Formula  Symmetry  Theory  Bulk modulus K [GPa]  experimental value
Ni2In2SnSb  P-4m2, No. 115  DFT (PBEsol)  93  -
Mg2CdHgSe4  I-4, No. 82  HISS+SOC  53  -
cadmium metaniobate (CdNb2O6)  C2/m, No. 12  CHGNet 0.3.0 (machine-learned potential)  82  -
KCu3O2  P2, No. 3  DFT (PBEsol)  50  -
PtRh4Au4  I4/mmm  PET-OMat-S (machine-learned potential)  174  -
Sr2BeSb2  Cmc21  PET-OMat-S (machine-learned potential)  32  -
Mn6SiGe2  P-62m, No. 189  DFT (r2SCAN)  129  -
Nb2Ni3  Immm  MACE-MPA-0 (machine-learned potential)  192  -
AgZn2BO4  I-42m, No. 121  SevenNet-0 (machine-learned potential)  142  -
Sr2Zn4InGaGe2  Amm2  PET-OMAD-S (machine-learned potential)  56  -
Cu2CdGeTe2Se2  C2, No. 5  PET-OMAD-S (machine-learned potential)  56  -
BaSr3S4  P4/mmm, No. 123  DFT (PBEsol)  51  -
YTaAs  I4/mmm, No. 139  DFT (PBEsol)  126  -
VTaAl6  P4/mmm  DFT (PBEsol)  133  -
Ba2TiTaO6  P4/mmm, No. 123  PET-OMAD-S (machine-learned potential)  173  -
InGaBi2S2  Cm, No. 8  HSE06+D3(BJ)  26  -
Ta4Nb3  R-3m  PET-OMAD-S (machine-learned potential)  162  -
CsBC  P-6m2, No. 187  DFT (PBEsol)  112  -
Zn2LaPtGa  I4mm, No. 107  DFT (PBEsol)  98  -
Zr8FeNi3  P422  DFT (PBEsol)  128  -
barium molybdate(VI) (BaMoO4)  P2_1/m, No. 11  PET-OMAD-S (machine-learned potential)  37  BaMoO4 (scheelite, I41/a): bulk modulus = 56 GPa (high-pressure synchrotron powder X-ray diffraction)
Pb5Se4Te  C2/m, No. 12  DFT-LDA  56  -
IrRhCu2  P4mm, No. 99  DFT (PBEsol)  232  -
TaIrCo4  F-43m  PET-OMat-S (machine-learned potential)  196  -